Q: What does DFT (r2SCAN) give for Ti2VTa2C5 [R-3m] (-0.75% biaxial strain in the (0001) plane)?
A: The volume is 10 Å³ per atom.

Task: estimate the DFT (r2SCAN) result for orthorhombic RuNiSi2 [Pmn21].
Answer: volume 13 Å³ per atom

Task: estimate the DFT (PBE) result for tetragonal MnCoNi4Al4 [P4mm] (biaxial ε∥ = +2%, (001) plane).
Answer: volume 12 Å³ per atom

Q: What does DFT (r2SCAN) give for orthorhombic AuCu3Sn4 [Pmma] (biaxial ε∥ = -2%, (001) plane)?
A: The volume is 20 Å³ per atom.

Q: What does DFT (PBEsol) give for orthorhombic SnGe2Se2Te [Immm]?
A: The volume is 25 Å³ per atom.

Q: What does PBE+D3(BJ) give for orthorhombic Sb2Te3 [Pnma]?
A: The volume is 32 Å³ per atom.
In the lab, Sb2Te3 (R-3m) shows a volume of 31.97 Å³/atom (302 K, diffraction).

Q: What does MACE-MPA-0 (machine-learned potential) give for orthorhombic ordered Mg0.6Zn0.4Se [Immm]?
A: The volume is 20 Å³ per atom.

Q: What does PET-MAD-S 1.6+D3(BJ) (machine-learned potential) give for beta-GaSe [P63/mmc] (biaxial ε∥ = -2.25%, (0001) plane)?
A: The volume is 24 Å³ per atom.
In the lab, unstrained GaSe (P63/mmc) shows a volume of 24.24 Å³/atom (diffraction).

Task: estimate the PET-OMAD-S (machine-learned potential) result for monoclinic ordered NiSi0.25Ge0.75 [Pm] (under 6 GPa pressure).
Answer: volume 12 Å³ per atom

Task: estimate the DFT (PBEsol) result for trigonal Ni2NCl [P3m1].
Answer: volume 13 Å³ per atom

Q: What does DFT (PBE) give for cubic GeSe [F-43m]?
A: The volume is 32 Å³ per atom.
When GeSe (Pnma) is measured, the volume is 22.57 Å³/atom (diffraction).

Task: estimate the MACE-MPA-0 (machine-learned potential) result for tetragonal Cs3BrI2 [P4/mmm] (biaxial ε∥ = +0.5%, (001) plane).
Answer: volume 48 Å³ per atom